Simulation summary

* calcite-type iron borate: DFT (PBE) (remark: not the ground state) largest spin moment on one atom 3.921 μB; vs experiment: ordered moment 4.7 μB (for Fe, 77 K)
* K6TiVO7 in Pc: r2SCAN meta-GGA largest spin moment on one atom 0.890 μB
* Bi2AlFeO6 in R3, in the Bi2RuFeO6 lattice: DFT (PBEsol) largest spin moment on one atom 3.870 μB
* PtNi4 in C2/m, spins alternating (010) planes: DFT (PBE) largest spin moment on one atom 0.003 μB
* BaFe2ZrO6 in R3: DFT-LDA largest spin moment on one atom 3.618 μB
* SrFe2AuGe in P4/nmm: DFT (PBE) largest spin moment on one atom 2.500 μB
* Co3Sn2S2 in R-3m, +1% isotropic strain within the (0001) plane: DFT (PBE) largest spin moment on one atom 0.364 μB, energy relative to the unstrained cell 1.748 meV/atom, mean in-plane stress, positive in tension 1.943 GPa; vs experiment: unstrained Co3Sn2S2 (rhombohedral shandite, R-3m): ordered moment 0.3 μB (for Co, earlier transport measurements as cited)
* NaKNiF4 in I4mm: LAK largest spin moment on one atom 1.789 μB
* NiMnV2O7 in C2: DFT-LDA largest spin moment on one atom 3.966 μB
* BaCaMn2O6 in P4/mmm, +1% biaxial strain in the (001) plane: DFT (PBE) (remark: not the ground state) largest spin moment on one atom 2.444 μB, energy relative to the unstrained cell 2.147 meV/atom, mean in-plane stress, positive in tension 2.822 GPa
* cubic double perovskite Sr2MnMoO6: PBEsol+U largest spin moment on one atom 4.494 μB; vs experiment: Sr2MnMoO6 (P21/c): ordered moment 4.17 μB (for Mn, 1.8 K, neutron powder diffraction)
* TaMo3S5Se3 in P3m1: r2SCAN+rVV10 (remark: doubtful) largest spin moment on one atom 0.436 μB